Computed values

1. Ag5AuSn2 (space group Pmm2): PBE density of states within about 0.2 eV of the Fermi energy 0.297 states/eV per atom
2. HfZrSi4 (space group F222): optB86b-vdW density of states within about 0.2 eV of the Fermi energy 0.317 states/eV per atom
3. TaNb3C4 (space group P-6m2), ε_biax = +0.8% in the (0001) plane: PBE (remark: doubtful) density of states within about 0.2 eV of the Fermi energy 0.451 states/eV per atom, total energy per atom referenced to zero strain 2.677 meV/atom
4. NbP (space group P63/mmc): PBEsol density of states within about 0.2 eV of the Fermi energy 0.637 states/eV per atom, mean Fermi speed 3.671 10⁵ m/s
5. CaMn2Pb2 (space group I4/mmm): vdW-DF2 (remark: not the ground state) density of states within about 0.2 eV of the Fermi energy 0.823 states/eV per atom, degree of spin polarisation around EF -36.60 %, largest single-site spin moment (m_max) 3.857 Bohr magnetons
6. tetragonal SnP: r2SCAN+D3(BJ) density of states within about 0.2 eV of the Fermi energy 0.233 states/eV per atom, mean Fermi speed 14.32 10⁵ m/s
7. V6GaSi (space group Pm-3): AM05 density of states within about 0.2 eV of the Fermi energy 1.621 states/eV per atom, degree of spin polarisation around EF -10.04 %, largest single-site spin moment (m_max) 0.164 Bohr magnetons
8. Hf2S (space group P6_3/mmc), ε_biax = -0.8% in the (0001) plane: SCAN density of states within about 0.2 eV of the Fermi energy 0.403 states/eV per atom
9. Na4Cd2CS2 (space group P4/mmm): AM05 density of states within about 0.2 eV of the Fermi energy 0.399 states/eV per atom
10. NbSSe, 2D form, +4.5% in-plane uniaxial strain perpendicular to the shortest lattice vector, other dimensions fixed: PBEsol density of states within about 0.2 eV of the Fermi energy 0.934 states/eV per atom, total energy per atom referenced to zero strain 19.11 meV/atom, uniaxial stress (tension positive) 4.191 N/m
11. AgNi2Al (space group P3m1), ε_biax = -2.4% in the (10-10) plane: PBE density of states within about 0.2 eV of the Fermi energy 0.947 states/eV per atom, mean Fermi speed 2.565 10⁵ m/s, degree of spin polarisation around EF -33.90 %, largest single-site spin moment (m_max) 0.309 Bohr magnetons, total energy per atom referenced to zero strain 10.85 meV/atom, average in-plane stress (tensile positive) -5.329 GPa
12. face-centered cubic Rh: PBEsol density of states within about 0.2 eV of the Fermi energy 1.286 states/eV per atom, mean Fermi speed 6.145 10⁵ m/s
13. MoVS2Te2 (space group P3m1), +1.5% uniaxial strain along [1-100]: PBE+D3(BJ) density of states within about 0.2 eV of the Fermi energy 0.301 states/eV per atom, degree of spin polarisation around EF -57.72 %, largest single-site spin moment (m_max) 0.599 Bohr magnetons, total energy per atom referenced to zero strain 2.112 meV/atom, uniaxial normal stress (compression negative) 2.117 GPa
14. ZrMoO4F2 (space group Pmmm): RPBE density of states within about 0.2 eV of the Fermi energy 0.245 states/eV per atom
15. ZrMoN2 (space group P-3m1), ε_biax = +1.5% in the (0001) plane: PBEsol (remark: doubtful) density of states within about 0.2 eV of the Fermi energy 0.363 states/eV per atom
16. SnGe2SeTe2 (space group P-3m1): PBEsol density of states within about 0.2 eV of the Fermi energy 0.031 states/eV per atom
17. CsRb (space group P4/mmm), (100) in-plane biaxial strain of +3%, no out-of-plane cell relaxation: LDA density of states within about 0.2 eV of the Fermi energy 1.012 states/eV per atom, mean Fermi speed 4.614 10⁵ m/s, total energy per atom referenced to zero strain 3.534 meV/atom, average in-plane stress (tensile positive) 0.196 GPa
18. IrMoO4, 2D form: PBEsol density of states within about 0.2 eV of the Fermi energy 0.428 states/eV per atom
19. Ta2Be (space group I4/mcm): PBEsol density of states within about 0.2 eV of the Fermi energy 0.683 states/eV per atom, unscreened plasma energy averaged over polarisation directions 4.400 eV, ħω_p,ab 3.919 eV, c-axis Drude plasma frequency 5.231 eV, direction-averaged resistivity scaling figure of merit (ρ0λ) 10.24 10⁻¹⁶ Ω m², basal-plane resistivity scaling figure of merit (ρ0λ) 13.28 10⁻¹⁶ Ω m²
20. TaWMo2P4 (space group Pmm2): vdW-DF-cx density of states within about 0.2 eV of the Fermi energy 0.434 states/eV per atom
21. TaTiS2Se2 (space group C2/m): LDA density of states within about 0.2 eV of the Fermi energy 0.426 states/eV per atom
22. hcp Ti, pressure: 8 GPa: PBEsol density of states within about 0.2 eV of the Fermi energy 1.010 states/eV per atom, mean Fermi speed 2.854 10⁵ m/s, unscreened plasma energy averaged over polarisation directions 4.160 eV, ħω_p,ab 4.103 eV, c-axis Drude plasma frequency 4.272 eV, direction-averaged resistivity scaling figure of merit (ρ0λ) 10.81 10⁻¹⁶ Ω m² [experimental value: Ti (P63/mmc) at ambient pressure: plasma energy = 2.52 eV (Drude fit by eye to infrared optical constants)]
23. CuGaSe2 (space group P63/mmc), +3% biaxial strain in the (0001) plane, other dimensions held: PBEsol (remark: doubtful) density of states within about 0.2 eV of the Fermi energy 0.041 states/eV per atom
24. VHfTaS6 (space group P3m1), fixed VHfTaSe6 cell: LDA density of states within about 0.2 eV of the Fermi energy 0.426 states/eV per atom, degree of spin polarisation around EF 45.86 %, largest single-site spin moment (m_max) 1.056 Bohr magnetons